DFT results

compound; space group; case; method; result; measured
SrPd2In; P63/mmc; +0.5% uniaxial strain along [11-20]; PET-OMat-S (machine-learned potential); V/N 24.2 Å^3/atom; -
GeO2; Ima2, #46; +2% [100] uniaxial strain; HSE06; calculated lowest direct bandgap 5.777 eV; unstrained GeO2 (rutile, P42/mnm): band gap 4.68 eV (10 K, optical absorption)
PbSiO4; I-4; -; MACE-MPA-0 (machine-learned potential); V/N 19.2 Å^3/atom; -
ZrCdIn2; P4/mmm, #123; -; MACE-MPA-0 (machine-learned potential); V/N 22.0 Å^3/atom; -